At the r2SCAN level, BaSnPbTe3 (C2/m) shows a theoretical electronic band gap of 1.2 eV. At the HSE03 level, a (11-20)-oriented surface of SrPdP (P6_3/mmc, #194) (10.2-Å-thick slab) shows a theoretical electronic band gap of 0.0 eV. According to PBEsol, the (11-20) surface of CrRu3 (P-6m2) (8.0 Å film) has a theoretical electronic band gap of 0.0 eV. At the HISS level, a (11-20)-oriented surface of PbSnSe2 (R-3m, #166) (4.3-Å-thick slab) shows a theoretical electronic band gap of 2.0 eV. According to HSE06, a (110)-oriented surface of Sc2HfGa (P4/mmm, #123) (9.0-Å-thick slab) has a theoretical electronic band gap of 0.0 eV. At the HSE06 level, a (10-10)-oriented surface of Sc2Zr3N4 (P-3m1, #164) (11.1-Å-thick slab) shows a theoretical electronic band gap of 0.0 eV. According to PBEsol+DMFT, a sheet of niobium(IV) telluride (P-6m2, #187) (1 ML) has a theoretical electronic band gap of 0.0 eV. Measurements on bulk NbTe2 (C2/m) find a band gap of 0 eV (a metal, no gap). According to rVV10, a sheet of AsP (P2_1/m, #11) (1 ML) has a theoretical electronic band gap of 1.4 eV. As measured, bulk P0.5As0.5 (alloy, Cmce) has a band gap of 0.26 eV (absorption edge from polarised infrared reflection). At the optPBE-vdW level, a (101)-oriented surface of W3B2 (P4/mbm, #127) (9.7-Å-thick slab) shows a theoretical electronic band gap of 0.0 eV. According to PBEsol, a (11-20)-oriented surface of Sc4IrCu2In (R-3m, #166) (7.0-Å-thick slab) has a theoretical electronic band gap of 0.0 eV. At the r2SCAN+D3(BJ)-ATM level, the (100) surface of Sc2Se (Pnma) (14.4 Å film) shows a theoretical electronic band gap of 0.0 eV. According to HSE06, TiV5Mo2 (I4/mmm, #139) has a theoretical electronic band gap of 0.0 eV. At the HSE06 level, a (100) film of NbPt6Ni2 (~11 Å thick, indexed on the ordered crystal's axes, outermost Pt replaced by Ir) shows a theoretical electronic band gap of 0.0 eV. According to HSEsol, the (001) surface of GaMoO4F (P4/nmm) (8.0 Å film) has a theoretical electronic band gap of 4.5 eV. At the r2SCAN level, CsHg2TlTeSe3 (P1, #1) shows a theoretical electronic band gap of 1.5 eV. At the HSEsol level, a (110)-oriented surface of HfCoNiIn (F-43m, #216) (4.4-Å-thick slab) shows a theoretical electronic band gap of 0.0 eV.